Computed values

We ran DFT (r2SCAN) on Zn2HgMgS4 (space group P3m1) (P3m1 chemical order, 30% hetero-pairs) and found that its volume is 21.8 Å³/atom.
We ran DFT (PBE) on CdZnS2 (space group P3m1) and found that its volume is 22.9 Å³/atom.
We ran DFT (PBE) on AlIr (space group P3m1) and found that its volume is 14.6 Å³/atom.
When Cd2SrP2 (space group P-3m1) is calculated with AM05, the volume is 23.3 Å³/atom.
We ran PET-OMat-S (machine-learned potential) on FeMnLi2O4 (space group P2) ((001) biaxial strain, ε = -1.5%) and found that its volume is 9.3 Å³/atom.
We ran DFT (PBEsol) on Cd5STe4 (space group R3m) (-0.8% uniaxial strain along [11-20]) and found that its volume is 32.1 Å³/atom.
We ran DFT (PBE) on rock-salt CaSe (space group Fm-3m) (-0.75% uniaxial strain along [110]) and found that its volume is 26.4 Å³/atom.
When IrRh (space group Pmmm) (-0.5% uniaxial strain along [001]) is calculated with PET-MAD-S 1.6 (machine-learned potential), the volume is 14.0 Å³/atom.
We ran GFN1-xTB (tight binding) on Ni2CoIrSi4 (space group Pm) (remark: doubtful: it relaxed to a cell whose proportions differ from the given one's by over 8%) and found that its volume is 13.8 Å³/atom.
When Sn2SeTe3 (space group P3m1) is calculated with r2SCAN+rVV10, the volume is 30.4 Å³/atom.
We ran rev-vdW-DF2 on Sn2HfS6 (space group C2/m) (at 1.5 gigapascals) and found that its volume is 22.1 Å³/atom.
When ordered In0.25Al0.75As (space group Amm2) is calculated with GFN1-xTB (tight binding), the volume is 22.0 Å³/atom.
We ran DFT (PBEsol) on Ru7B3 (space group P63mc) (+1% biaxial strain in the (10-10) plane) and found that its volume is 11.3 Å³/atom. In experiments on unstrained Ru7B3 (P63mc), the volume is 11.37 Å³/atom (diffraction).
We ran r2SCAN+rVV10 on TaN (space group P6_3/mmc) and found that its volume is 10.7 Å³/atom. In the lab, TaN (P63/mmc) shows a volume of 9.89 Å³/atom (diffraction).
We ran rev-vdW-DF2 on HfSeTe (space group P-6m2) and found that its volume is 27.3 Å³/atom.
When AgCuAl2 (space group P-6m2) (-1.5% biaxial strain in the (0001) plane) is calculated with DFT (PBEsol), the volume is 14.4 Å³/atom.
When InLi3 (space group I4/mmm) is calculated with PW91, the volume is 18.6 Å³/atom.
When rhombohedral TiBaO3 ((0001) biaxial strain, ε = -1%) is calculated with MACE-MPA-0 (machine-learned potential), the volume is 13.3 Å³/atom. Experimentally, unstrained TiBaO3 (R3m) has a volume of 12.84 Å³/atom (diffraction).
When Cd3SeTe2 (space group I-4m2) is calculated with bond-order (force field), the volume is 31.7 Å³/atom.
When MgS (space group P6_3mc) is calculated with SevenNet-l3i5 (machine-learned potential), the volume is 23.1 Å³/atom. As measured, MgS (Fm-3m) has a volume of 17.61 Å³/atom (diffraction).
When Ga5InN6 (space group Cm) (+3% uniaxial strain parallel to [100]) is calculated with MACE-MPA-0 (machine-learned potential), the volume is 12.5 Å³/atom.
We ran r2SCAN+D3(BJ) on HfTi4S3Se7 (space group P3m1) (-1.2% biaxial strain in the (0001) plane) and found that its volume is 21.3 Å³/atom.
We ran PET-OMAD-S (machine-learned potential) on AlB2N2P (space group P3m1) and found that its volume is 9.4 Å³/atom.
We ran PET-OMAD-S (machine-learned potential) on GaAlSc2O6 (space group R3) and found that its volume is 10.2 Å³/atom.